Simulation summary

* SrNaSbCl6 (P312): HSE06 ΔH_f -1.67 eV/atom
* zinc hexafluorotitanate (Fm-3m): HSE06 ΔH_f -3.20 eV/atom
* Cd6S2SeTe3 (P3m1): HSE06 ΔH_f -0.62 eV/atom
* C16H12N8Se2 (P-1): r²SCAN+D3(BJ) ΔH_f 0.09 eV/atom
* La2NOCl (P3m1): r²SCAN ΔH_f -2.77 eV/atom
* strontium plumbate (R-3c): r²SCAN ΔH_f -1.91 eV/atom [experiment: SrPbO3 (Pnma): formation enthalpy -949.4 kJ/mol (powder, 298.15 K, isoperibol solution calorimetry in 6M HCl)]
* Pd2Zr3Si4 (C2/m): PBEsol ΔH_f -0.92 eV/atom
* Co3Mn (R-3m): r²SCAN ΔH_f 0.04 eV/atom
* CdAg2SiSe2Te2 (Pc): vdW-DF-cx (remark: doubtful: it includes the strain energy of another functional's geometry) ΔH_f -0.13 eV/atom
* Sn3VS2Se6 (P3m1): rev-vdW-DF2 ΔH_f -0.42 eV/atom
* CdZn4Se3Te2 (Cm): r²SCAN+rVV10 ΔH_f -0.67 eV/atom
* SnAl2SrO6 (P4/mmm): SevenNet-l3i5 (machine-learned potential) ΔH_f -2.25 eV/atom